Computed values

Crystal & Symmetry & Case & Theory & Result & expt. \\
\hline
KNaSb2O4 & C2 & - & MACE-MPA-0 (machine-learned potential) & Debye temperature derived from elastic moduli 186.5 K & - \\
Ti2N2O & C2/m & - & r²SCAN+D3(BJ) & volume 10.8 Å³ per atom & - \\
Pt5Tl & Cmmm & - & PET-OMAD-S (machine-learned potential) & minimum optical phonon frequency ω_min at the Γ point (imaginary modes negative) 81.64 1/cm & - \\
YZrSb2 & R-3m & - & HSE & minimum optical phonon frequency ω_min at the Γ point (imaginary modes negative) 126.0 1/cm & - \\
YRhIn2 & Cmcm & biaxial ε_∥ = -0.8%, (100) plane & GGA-PBEsol & mean density of states in a window of roughly ±0.2 eV centred on E_F 0.524 states/eV per atom; elastic strain energy 0.908 meV atom⁻¹; mean in-plane normal stress in the tension-positive convention -0.907 GPa & - \\
FeCu4S4 & I-42m & uniaxial strain ε = +3% along [001] & PBEsol+SOC & net spin moment 0.44 μ_B/atom & - \\
Co2N & Pnnm & +0.8% biaxial strain in the (001) plane & LDA & volume 8.7 Å³ per atom & unstrained Co2N (Pnnm): volume 9.52 Å³/atom (diffraction) \\
K2Cd2STe2 & C2/m & - & TASK & m_e* 0.42 mₑ & - \\